How well do first-principles methods describe TlAg3S2 (Pbcn)?

Volume: calculated: r2SCAN meta-GGA 21.69 Å³/atom | experiment: 21.01 Å³/atom (diffraction)